Computed values

Within r2SCAN, TiGe3O8 [P-4m2] is found to have a mean atomic volume of 21.6 Å^3/atom.
monoclinic MoO2I2 [Cc] (in the unit cell of MoO2Br2) was studied in HSE06, where its theoretical bandgap equals 0.85 eV.
SeS2 [C2] (+1.5% uniaxial strain along [010]) was studied in BEEF-vdW (remark: doubtful: it relaxed to a cell whose proportions differ from the given one's by over 8%), where its E_strain equals 0.041 meV/atom and its uniaxial stress σ (positive in tension) equals 0.061 GPa.
rhombohedral InCdAsS [R3m] was studied in PBEsol, where its Voigt–Reuss–Hill shear modulus equals 22.06 GPa, its Hill Young's modulus E_H equals 58.75 GPa, its second-order elastic constant C11 equals 94.22 GPa, its second-order elastic constant C12 equals 43.51 GPa, its second-order elastic constant C13 equals 37.06 GPa and its second-order elastic constant C33 equals 99.54 GPa.
Within r2SCAN+D3(BJ)-ATM+SOC, trigonal Ga3InP3Sb [P3m1] (ε_biax = +1.6% in the (11-20) plane) is found to have a mean atomic volume of 23.9 Å^3/atom.
trigonal ZrAs2O6F2 [P-3m1] was studied in G0W0+BSE, where its lowest direct exciton binding energy equals 1.305 eV, its lowest optically allowed excitonic transition energy equals 6.629 eV and its real part of the complex refractive index at 589 nm with excitonic effects equals 1.690.
tetragonal CuNi2Hf [I4/mmm] was studied in PBEsol, where its ρ_0λ averaged over transport directions equals 12.83 10⁻¹⁶ Ω m², its ρλ perpendicular to the c-axis equals 13.25 10⁻¹⁶ Ω m², its product of resistivity and electron mean free path along the c direction equals 12.08 10⁻¹⁶ Ω m², its VRH Poisson's ratio equals 0.319, its longitudinal sound velocity v_l (polycrystalline) equals 4.973 km/s and its transverse sound velocity v_t of the polycrystalline aggregate equals 2.566 km/s.
monoclinic Ga2AlLa3Ca3Si3 [C2] was studied in AM05 (remark: doubtful: it includes the strain energy of another functional's geometry), where its formation energy per atom equals -0.59 eV/atom.
Within r2SCAN+rVV10, trigonal Sr2TeI2 [P-3m1] is found to have a theoretical direct band gap of 3.584 eV.
Within PBE0+SOC, monoclinic AlScY4N6 [C2/m] is found to have an elastic-constant Debye temperature T_D of 647.1 K.
As measured, unstrained Li2O (Fm-3m) has a volume of 8.18 Å³/atom (diffraction). α-Li2O (ε_biax = +1.6% in the (110) plane) was studied in PET-MAD-S 1.6+D3(BJ) (machine-learned potential), where its mean atomic volume equals 7.9 Å^3/atom.
Within r2SCAN, tetragonal Tl5CuY [P4/mmm] is found to have a N(E) within ~0.2 eV of E_F of 0.502 states/eV per atom.